DFT results

NbWMo2S8 (space group Pmm2)
functional: GFN1-xTB (tight binding)
remark: without LO-TO splitting
top zone-centre optical mode: 426 cm-1

Hf3PtS3Se5 (space group P3m1)
functional: MACE-MPA-0+D3(BJ) (machine-learned potential)
remark: without LO-TO splitting
top zone-centre optical mode: 310 cm-1

YGaAl2O6 (space group Cm)
functional: MACE-MPA-0 (machine-learned potential)
remark: without LO-TO splitting
top zone-centre optical mode: 710 cm-1

Mo2Se3S, sheet
functional: Stillinger-Weber (force field)
remark: without LO-TO splitting
top zone-centre optical mode: 468 cm-1

β-TaNO (space group P2_1/c), uniaxially strained by -3.6% along [001], zero transverse strain
functional: CHGNet 0.3.0 (machine-learned potential)
remark: without LO-TO splitting
top zone-centre optical mode: 746 cm-1
experiment: unstrained TaNO (P21/c): highest zone-centre phonon = 835 cm⁻¹ (powder, Raman at ambient conditions)

Pb2CdWO6 (space group Imm2)
functional: GGA-PBEsol
remark: without LO-TO splitting
top zone-centre optical mode: 828 cm-1

La2YTi3O9 (space group P-3m1)
functional: MACE-MPA-0 (machine-learned potential)
remark: without LO-TO splitting
top zone-centre optical mode: 669 cm-1

CeBC (space group I4mm)
functional: PET-OMat-S (machine-learned potential)
remark: without LO-TO splitting
top zone-centre optical mode: 1343 cm-1